Computed values

Task: estimate the HSE06 result for NiGaAs (P4/nmm).
Answer: mean atomic volume 15.0 Å3/atom

Task: estimate the PET-OMAD-S (machine-learned potential) result for ScBa2SbO6 (Fm-3m).
Answer: mean atomic volume 13.8 Å3/atom

Q: What does TPSS give for B4P2AsSb (P-4m2)?
A: The mean atomic volume is 13.7 Å3/atom.

Measurements on Mo (Im-3m) find a volume of 15.57 Å³/atom (diffraction).
Q: What does MS-PBEl give for Mo (Im-3m)?
A: The mean atomic volume is 15.6 Å3/atom.